DFT results

La2B3C [Imm2, #44]
functional: HSE06
volume: 12.8 Å³ per atom

LaMo2Sn2C [P4/mmm]
functional: HSE06
calculated band gap: 0.00 eV

WRu2Ga [P4/mmm, #123]
functional: LDA
resistivity times mean free path, ρλ (in the basal plane): 6.447 10⁻¹⁶ Ω m²
resistivity times mean free path, ρλ (along c): 42.63 10⁻¹⁶ Ω m²

SrMg2Sn2 [I4/mmm, #139], ε_[110] = +1.2%, uniaxial
functional: r2SCAN-L
volume: 28.0 Å³ per atom

Sn2PbSiO8 [C2/m]
functional: PBEsol
remark: doubtful: the gap is so narrow that the bands may be inverted
electron effective mass: 0.17 electron masses

Ir3In [Pm-3m, #221], constrained to the Pt3In lattice
functional: SG4
remark: without LO-TO splitting
highest zone-center phonon: 189 cm⁻¹

SrS (strontium sulphide) [R3m, #160]
functional: PET-MAD-S 1.6 (machine-learned potential)
volume: 27.7 Å³ per atom
experiment: SrS (Fm-3m): volume = 27.27 Å³/atom (diffraction)

Sn3TeSe5 [R3, #146], under biaxial strain of +1.5% in the (0001) plane, other dimensions fixed
functional: HSE06
calculated smallest direct gap: 1.146 eV

PbTe3 [P4/mmm, #123]
functional: PBEsol
elastic constant C44: 2.55 GPa
Poisson's ratio (Hill average): 0.365

VCrNi8 [P4/m, #83], under biaxial strain of +2.4% in the (001) plane, other dimensions fixed
functional: HSE06
density of states within about 0.2 eV of the Fermi level: 0.555 states/eV per atom
energy relative to the unstrained cell: 16.88 meV/atom
mean in-plane stress, positive in tension: 10.05 GPa

V2O2IBr3 [P1, #1]
functional: HSE06
calculated band gap: 1.52 eV

HgHfO3 [R-3c, #167]
functional: r2SCAN+rVV10
electron effective mass: 0.38 electron masses

Al2O3 (aluminum oxide) [R3m, #160]
functional: PBEsol
remark: without LO-TO splitting
highest zone-center phonon: 847 cm⁻¹
experiment: Al2O3 (corundum, R-3c): highest zone-centre phonon = 751 cm⁻¹ (ceramic, Raman backscattering)

SrZrBi2O8 [C2/m, #12]
functional: r²SCAN
hole mass (harmonic mean over directions): 2.540 m_e

LaYO3 (lanthanum yttrium oxide) [P-3m1, #164], at p = 5 GPa
functional: evGW@r2SCAN
calculated smallest direct gap: 6.151 eV

CaPtWO6 [P312, #149]
functional: PET-OMat-S (machine-learned potential)
remark: without LO-TO splitting
highest zone-center phonon: 727 cm⁻¹

MgZn4O5 [I-4, #82]
functional: PBEsol+D3(BJ)
remark: doubtful: it includes the strain energy of another functional's geometry
formation energy: -1.70 eV per atom

AgCuHgSnTe4 [I-4, #82], at p = 4 GPa
functional: r²SCAN
lowest optical phonon at the zone centre (negative if imaginary): 15.69 cm⁻¹

WP2 [Cmc21], +6.75% shear strain between [010] and [100]
functional: r2SCAN-L
calculated band gap: 0.00 eV
experiment: unstrained WP2 (Cmc21): band gap = 0 eV (a metal, no gap)

Rh5Ge3 [Cmmm, #65]
functional: r²SCAN
density: 10.90 g/cm³
mean distance to the nearest neighbour: 2.527 Å
lattice constant a: 7.034 Å
lattice constant b: 8.178 Å
lattice constant c: 3.878 Å
mean distance from the Ge site to its first shell of neighbours: 2.694 Å
experiment: Rh5Ge3 (Pbam): density = 10.6 g/cm³ (experimental, not X-ray)

YSc2C2 [P-3m1]
functional: HSE06
volume: 18.3 Å³ per atom

rock-salt cadmium selenide, biaxial ε∥ = -2.4%, (110) plane
functional: HSE06
lowest optical phonon at the zone centre (negative if imaginary): 78.43 cm⁻¹

Mg3TlN [Pm-3m, #221]
functional: r²SCAN
density: 5.868 g/cm³
mean distance to the nearest neighbour: 2.356 Å
lattice constant a: 4.352 Å
mean distance from the Tl site to its 12 nearest neighbours: 3.077 Å

Ti2MnB6 [R-3m, #166]
functional: LDA
density of states within about 0.2 eV of the Fermi level: 0.481 states/eV per atom
spin polarisation near the Fermi level: 40.66 %
largest spin moment on one atom: 1.946 μB

Ge3HfO8 [P2/m]
functional: r²SCAN
density: 7.184 g/cm³
mean distance to the nearest neighbour: 1.909 Å
lattice constant a: 4.509 Å
lattice constant b: 2.966 Å
lattice constant c: 9.062 Å
β of the conventional cell: 90.34 °

Ti3GaC [Cmcm, #63]
functional: MACE-MPA-0 (machine-learned potential)
formation energy: -0.68 eV per atom

GeSiO4 [Cmmm, #65]
functional: MS2
remark: doubtful: it includes the strain energy of another functional's geometry
formation energy: -2.15 eV per atom

K2Pb2Se3 [C2/m, #12]
functional: TM
formation energy: -0.76 eV per atom

Cs2AuAs [Cmcm, #63], at p = 4 GPa
functional: PBEsol
remark: doubtful
mean electronic relative permittivity: 9.428
long-wavelength refractive index (mean over directions): 3.070

Rb4HgSb2 [R-3m, #166]
functional: PET-OMAD-S+D3(BJ) (machine-learned potential)
lowest optical phonon at the zone centre (negative if imaginary): 39.95 cm⁻¹
mean lattice thermal conductivity at 300 K: 0.630 W/(m K)
lattice thermal conductivity across the c axis at 300 K: 0.664 W/(m K)
lattice thermal conductivity along the c axis at 300 K: 0.563 W/(m K)
mean lattice thermal conductivity at 300 K with a single isotope of each element: 0.631 W/(m K)

LaPtZn [P-6m2, #187]
functional: PBEsol
elastic constant C13: 63.69 GPa
elastic constant C33: 96.97 GPa
elastic constant C44: 23.72 GPa
Poisson's ratio (Hill average): 0.424
longitudinal speed of sound in a polycrystal: 3.309 km/s
transverse speed of sound in a polycrystal: 1.202 km/s

Zn4InGaO7 [P63/mmc, #194], biaxial ε∥ = -1.2%, (11-20) plane
functional: SevenNet-0 (machine-learned potential)
energy relative to the unstrained cell: 2.190 meV/atom
mean in-plane stress, positive in tension: -2.347 GPa